C18H18Cl2N2O2 (P-1): calculated and measured properties

Volume
- calculated, rVV10: 9.728 Å³/atom
- calculated, PET-OMat-S+D3(BJ) (machine-learned potential): 9.93 Å³/atom
- calculated, r2SCAN+D3(BJ): 9.675 Å³/atom
- calculated, r2SCAN+rVV10: 9.56 Å³/atom
- expt.: 10.47 Å³/atom (295 K, diffraction)